compound  space group  case  functional  remark  result  measured
Al3NP2  C222  -  r2SCAN meta-GGA  -  average electron effective mass 0.25 m0  -
BaGaInS4  P4/nbm, no. 125  -  HSE06 hybrid DFT  -  calculated band gap 3.5 eV  -
Ba2ZnO2Br2  C2/m, no. 12  -  GGA-PBEsol  -  volume 24 Å3/atom  -
Cs2TeN2  R-3m, no. 166  -  GGA-PBEsol  -  lowest zone-center optical phonon frequency (negative if imaginary) 54.25 cm^-1; mean high-frequency relative permittivity 5.195; long-wavelength refractive index n∞ averaged over polarisation directions 2.279  -
BaZn2AgSi  I4mm  -  r2SCAN+SOC  -  density of states within about 0.2 eV of the Fermi energy 0.370 states/eV per atom  -
MnGa4  Im-3m, no. 229  -  r2SCAN meta-GGA  -  lattice constant a 5.572 angstrom; ρ_calc 6.410 g cm⁻³; mean NN distance 2.413 angstrom; shortest center-to-vertex distance in the Mn coordination polyhedron 2.413 angstrom; longest Mn–neighbour distance in the first coordination sphere 2.413 angstrom  a = 5.596 Å (cubic PtHg4 type, 300 K, powder X-ray diffraction)
MnFe2Co3  P4/mmm, no. 123  -2.4% equibiaxial strain in (110)  r2SCAN+rVV10  -  magnetization M 2.3 μB/atom  -
Ta6Cr2FeCo3  Immm, no. 71  -  r2SCAN meta-GGA  -  magnetization M 0.4 μB/atom  -
Ga2SbTe2Se2  Cm  -  GGA-PBEsol  -  density of states within about 0.4 eV of the Fermi energy 0.429 states/eV per atom; maximum zone-centre phonon frequency ω_max of the modelled cell 251.4 cm^-1  -
NaNCO  R3m, no. 160  -  GGA-PBEsol  -  direction-averaged hole mass mh (harmonic mean) 2.441 m0  -
Mg6In2C  P4/mmm, no. 123  -  MACE-MPA-0 (machine-learned potential)  -  modulus of rigidity (Hill average) 26.10 GPa; Young's modulus E in the Hill approximation 65.77 GPa; C11 84.07 GPa; C12 34.30 GPa; C13 29.20 GPa; C33 62.82 GPa  -
Ti3GaC  Cmcm  -  PET-OMAD-S (machine-learned potential)  -  formation energy -0.7 eV/atom  -
CdYAl  P6_3/mmc, no. 194  -  HSE06 hybrid DFT  without LO-TO splitting  highest Γ-point phonon frequency 281 cm^-1  -
CoNiAgAl  Pmm2, no. 25  -  EAM (force field)  -  volume 14 Å3/atom  -
K2PCl5  I4mm, no. 107  -  r2SCAN meta-GGA  -  formation energy -1.5 eV/atom  -
Ba2CaSbBr2Cl  P4/mmm  on the lattice of Sr2CaSbBr2Cl  HISS  -  calculated band gap 1.3 eV  -